| crystal | space group | system | functional | remark | result | experiment |
|---|---|---|---|---|---|---|
| In2PSb | P3m1 | - | GGA-PBEsol | without LO-TO splitting | ω_max(Γ) 307 cm⁻¹ | - |
| Ba3Fe2CuO8 | Pmmm | - | WC | - | magnetization M 0.55 μ_B/atom | - |
| RuFe2ZnC | P4/mmm | under uniaxial strain of +1.2% in the [001] direction | WC | - | volume per atom 11.3 Å³ per atom | - |
| SrZnC2O6 | R-3 | - | r2SCAN+D3(BJ)-ATM | - | effective mass of electrons 0.93 mₑ | - |
| Ru2CoNi2Al3 | R3m | - | HSEsol | doubtful: the run may have ended in a false, metastable or unconverged electronic or spin state | magnetization M 0.37 μ_B/atom | - |
| anti-rutile dititanium nitride | - | under uniaxial strain of -1.5% in the [001] direction | HSE06 | - | calculated energy band gap 0.00 eV | - |
| PdTl2F6 | P-3m1 | - | LDA | without LO-TO splitting | ω_max(Γ) 573 cm⁻¹ | - |
| YCuSi | P4/nmm | - | GGA-PBEsol | - | volume per atom 17.8 Å³ per atom | YCuSi (P63/mmc): volume 18.49 Å³/atom (diffraction) |
| AgInAl2Te4 | I-4 | - | HSE06 | doubtful: it includes the strain energy of another functional's geometry | formation energy -0.35 eV per atom | - |
| SrTiN2O8 | C2/c | - | r²SCAN | doubtful | effective mass of electrons 2.85 mₑ | - |
| CaAuAs | P4/nmm | - | r²SCAN | - | density of electronic states g(E) within roughly 0.2 eV on either side of the Fermi level 0.071 states/eV per atom | - |
| KCaNb2O6 | Cmmm | under +3% shear between [010] and [001] | PBEsol+DMFT | - | maximum PM-phase persistent d-shell moment 0.119 μ_B; largest unscreened (instantaneous) d-shell local moment 1.421 μ_B; mass enhancement m*/m 1.133 | - |
| C3H6N2S | P21/c | under an applied pressure of 0.5 GPa | r2SCAN+D3(BJ) | doubtful: two programs disagree under rVV10 | c 10.87 Å | - |
| HgSe (mercury selenide) | I-43m | - | Stillinger-Weber (force field) | - | volume per atom 39.6 Å³ per atom | HgSe (F-43m): volume 28.07 Å³/atom (diffraction) |
| Mn2Fe3Co2 | Cm | - | HSE06 | doubtful: it includes the strain energy of another functional's geometry | formation energy 0.24 eV per atom | - |
| Cd2ZnWO6 | P21/c | +4.5% shear strain between [001] and [010] | HSE06 | - | calculated energy band gap 3.94 eV | - |